Simulation summary

vdW-DF-C09 predicts that tetragonal K2TaNbO6 [P4mm, tetragonal] ((001) plane strained biaxially by -2%) (remark: doubtful) has an average electron effective mass of 0.38 m₀.
PET-MAD-S 1.6 (machine-learned potential) predicts that rhombohedral TiWCP [R3m, rhombohedral] (remark: without LO-TO splitting) has a highest Γ-point phonon frequency of 629 cm⁻¹.
PBEsol predicts that monoclinic ordered Hg0.5Zn0.5S [P2, monoclinic] (uniaxial [001] strain of +2.4%) (remark: doubtful: the gap is so narrow that the bands may be inverted) has a hole conductivity effective mass (directional harmonic mean) of 0.678 m₀.
PET-OMAD-S (machine-learned potential) predicts that rhombohedral indium oxide (In2O3) [R-3c, rhombohedral] (in the Ti2O3 lattice) (remark: without LO-TO splitting) has a highest Γ-point phonon frequency of 842 cm⁻¹. In the lab, In2O3 (Ia-3) shows a highest zone-centre phonon of 636 cm⁻¹ (at 10 K, by Raman spectroscopy, on a single crystal).
GW (G0W0 from PBE) gives trigonal GaAlBAs3 [P3m1, trigonal] a computed direct band gap of 0.730 eV.
PBEsol predicts that tetragonal NdLiOS [P4/nmm, tetragonal] has a cell volume per atom of 16.0 Å3/atom.
PBE predicts that Sc2InN3 [C2/m] (C2/m order with 44% unlike pairs) has a computed bandgap energy of 1.18 eV.
LDA predicts that D023 zirconium trialuminide ((001) plane strained biaxially by +2%) has an electronic DOS in a window of about ±0.2 eV centered on the Fermi energy of 0.290 states/eV per atom.
LDA gives rhombohedral Fe3Co4 [R-3m, rhombohedral] (uniaxial [11-20] strain of +0.8%) a lattice constant c of 40.89 Å, a density ρ of 9.938 g cm⁻³, an average nearest-neighbour interatomic distance of 2.372 Å, a shortest bond length from Fe to its first coordination sphere of 2.364 Å, a maximum first-shell Fe–neighbour separation r_max of 2.402 Å and a ⟨ε_⊥⟩ of -0.180 %.
GW (G0W0 from PBE) predicts that rocksalt cesium chloride (uniaxial [111] strain of +1%) has a computed bandgap energy of 7.57 eV. As measured, unstrained CsCl (Pm-3m) has a band gap of 8.3 eV.
PBE gives Pb6S5Se [C2/m] a computed bandgap energy of 0.29 eV.
PBEsol predicts that rhombohedral SnHgS2 [R-3m, rhombohedral] has a density ρ of 7.309 g cm⁻³, an average nearest-neighbour interatomic distance of 2.791 Å, a unit cell dimension a of 3.985 Å, a lattice constant c of 19.00 Å and an average nearest-neighbor distance at the 6-coordinate Hg site of 2.790 Å.
PW91 predicts that cubic lithium phosphide (Li3P) [Fm-3m, cubic] has a Poisson's ratio from the Hill-averaged bulk and shear moduli of 0.176, an aggregate compressional wave velocity V_P of 7.638 km/s, a transverse wave speed c_T in a polycrystalline solid of 4.788 km/s and a θ_D^el of 659.7 K.
MACE-MPA-0 (machine-learned potential) predicts that rhombohedral HfWCSn [R3m, rhombohedral] (remark: without LO-TO splitting) has a highest Γ-point phonon frequency of 410 cm⁻¹.
PBE gives monoclinic Ca6Mn2Sn7 [C2/m, monoclinic] a net magnetization of 0.51 μ_B/atom.
r2SCAN gives trigonal CoNiTe2 [P-3m1, trigonal] (uniaxial [0001] strain of +2%) a cell volume per atom of 17.9 Å3/atom.